{"formula": "K3BeZr6Cl15", "sg": "C2/c, #15", "measured": "volume = 26.22 Å³/atom (diffraction)", "xc": "r2SCAN+rVV10", "mean atomic volume [Å3/atom]": 25.8}
{"formula": "Ba2AsI", "sg": "R-3m", "xc": "r2SCAN+rVV10", "mean atomic volume [Å3/atom]": 41.2}
{"formula": "ZrCu3Ga", "sg": "P2_1/m, #11", "xc": "DFT-r2SCAN", "mean atomic volume [Å3/atom]": 14.4}
{"formula": "ordered Rb1.5Na0.5MgPb", "sg": "Pm, #6", "xc": "DFT-r2SCAN", "mean atomic volume [Å3/atom]": 41.8}
{"formula": "LiIn2NpCl6", "sg": "C2/m", "xc": "r2SCAN+U", "mean atomic volume [Å3/atom]": 28.2}
{"formula": "Eu4Ge4O11", "sg": "Cmm2", "xc": "DFT-r2SCAN", "mean atomic volume [Å3/atom]": 12.1}
{"formula": "Y3NiPd", "sg": "C2/m, #12", "xc": "DFT-r2SCAN", "mean atomic volume [Å3/atom]": 23.8}
{"formula": "Na(H2S)(SeH)", "sg": "C2/m, #12", "xc": "r2SCAN+rVV10", "mean atomic volume [Å3/atom]": 22.9}